ordered MoS0.5Se1.5 [P3m1]; PET-OMat-S (machine-learned potential) (remark: doubtful: it includes the strain energy of another functional's geometry); energy of formation: -0.70 eV/atom
NbMoS4 [P-6m2], -0.5% uniaxial deformation along [1-100]; GFN1-xTB (tight binding); volume: 17.0 Å³/atom
cubic titanium disulfide, (001) in-plane biaxial strain of +2.25%, no out-of-plane cell relaxation; DFT (PBE); theoretical band gap: 0.00 eV; vs experiment: TiS2 (P-3m1): band gap 0.3 eV (give or take 0.1, an indirect gap, at an unstated temperature, by angle-resolved photoemission, on a nearly stoichiometric sample)
Ba3ZrTi2O9 [P4/mmm], +1% biaxial strain in the (001) plane, other dimensions held; DFT (PBEsol); mean distance to the nearest neighbour: 2.175 Å; shortest distance from O to its first shell of neighbours: 1.945 Å; longest distance from O to its first shell of neighbours: 2.134 Å